Calculated properties

Q: What does PET-OMAD-S (machine-learned potential) give for TaW2Cu (F-43m)?
A: The shear modulus (Hill average) is 36.40 GPa, the Young's modulus (Hill average) is 103.7 GPa, the elastic constant C11 is 232.1 GPa, the elastic constant C12 is 229.3 GPa, the elastic constant C44 is 114.7 GPa and the Poisson's ratio (Hill average) is 0.425.

Task: estimate the PBEsol result for BaGaGeH (P3m1).
Answer: shear modulus (Hill average) 38.98 GPa, Young's modulus (Hill average) 92.54 GPa, elastic constant C11 123.0 GPa, elastic constant C12 22.72 GPa and elastic constant C13 27.16 GPa

Task: estimate the SevenNet-0 (machine-learned potential) result for NbZrN2 (P4/nmm).
Answer: shear modulus (Hill average) 72.48 GPa, Young's modulus (Hill average) 199.5 GPa, elastic constant C11 407.8 GPa, elastic constant C12 278.5 GPa, elastic constant C13 195.9 GPa and elastic constant C33 316.3 GPa

Task: estimate the PBEsol result for ordered Hg0.5Cd0.5Te (P-4m2).
Answer: shear modulus (Hill average) 13.83 GPa, Young's modulus (Hill average) 37.35 GPa, elastic constant C11 64.36 GPa, elastic constant C12 24.82 GPa, elastic constant C13 36.10 GPa and elastic constant C33 51.88 GPa

Q: What does PBEsol give for AlBAs2 (R3m) (-0.75% (0001) biaxial strain)?
A: The shear modulus (Hill average) is 61.05 GPa, the Young's modulus (Hill average) is 150.8 GPa, the elastic constant C11 is 174.9 GPa, the elastic constant C12 is 46.11 GPa and the elastic constant C13 is 45.96 GPa.

Q: What does SCAN give for B2 ScAg (Pm-3m) (remark: doubtful)?
A: The shear modulus (Hill average) is 43.60 GPa, the Young's modulus (Hill average) is 114.1 GPa, the Poisson's ratio (Hill average) is 0.309, the longitudinal speed of sound in a polycrystal is 4.934 km/s, the transverse speed of sound in a polycrystal is 2.596 km/s and the elastic Debye temperature is 320.5 K.

Experimentally, BaSnO3 (Pm-3m) has a shear modulus of 99.9 GPa (cubic, ceramic, 298 K, about 95% dense), a Young's modulus of 244 GPa (cubic, ceramic, 298 K, about 95% dense) and a Poisson's ratio of 0.221 (polycrystal, 95% dense, ultrasonic pulse-echo).
Q: What does PET-OMAD-S (machine-learned potential) give for cubic barium tin oxide?
A: The shear modulus (Hill average) is 94.56 GPa, the Young's modulus (Hill average) is 233.2 GPa, the elastic constant C11 is 275.6 GPa, the elastic constant C12 is 80.77 GPa, the elastic constant C44 is 92.69 GPa and the Poisson's ratio (Hill average) is 0.233.

Q: What does PBEsol give for CuAu-ordered GaP0.5As0.5 (-1% (001) biaxial strain)?
A: The shear modulus (Hill average) is 48.15 GPa, the Young's modulus (Hill average) is 120.7 GPa, the elastic constant C11 is 156.6 GPa, the elastic constant C12 is 29.69 GPa and the elastic constant C13 is 57.50 GPa.

Q: What does PET-OMAD-S (machine-learned potential) give for tetragonal titanium dihydride (at 6 gigapascals)?
A: The shear modulus (Hill average) is 24.48 GPa, the Young's modulus (Hill average) is 70.08 GPa, the elastic constant C11 is 245.3 GPa, the elastic constant C12 is 120.0 GPa, the elastic constant C13 is 161.6 GPa and the elastic constant C33 is 172.5 GPa.

Task: estimate the PET-OMAD-S (machine-learned potential) result for TiNb2Ru3 (P4/mmm).
Answer: shear modulus (Hill average) 67.62 GPa, Young's modulus (Hill average) 184.8 GPa, elastic constant C11 329.2 GPa, elastic constant C12 152.1 GPa, elastic constant C13 201.7 GPa and elastic constant C33 305.7 GPa

Task: estimate the PBEsol result for Ga3P2As (I-4m2).
Answer: shear modulus (Hill average) 49.59 GPa, Young's modulus (Hill average) 123.1 GPa, elastic constant C11 154.8 GPa, elastic constant C12 27.61 GPa and elastic constant C13 56.15 GPa

Task: estimate the PBEsol result for zinc-blende beryllium sulphide.
Answer: shear modulus (Hill average) 66.21 GPa, Young's modulus (Hill average) 162.0 GPa, elastic constant C11 160.5 GPa, elastic constant C12 65.94 GPa and elastic constant C44 82.95 GPa